{"formula": "rock-salt CdO", "xc": "r2SCAN", "volume per atom [A^3/atom]": 13.0, "observed": "volume 12.94 Å³/atom (diffraction)"}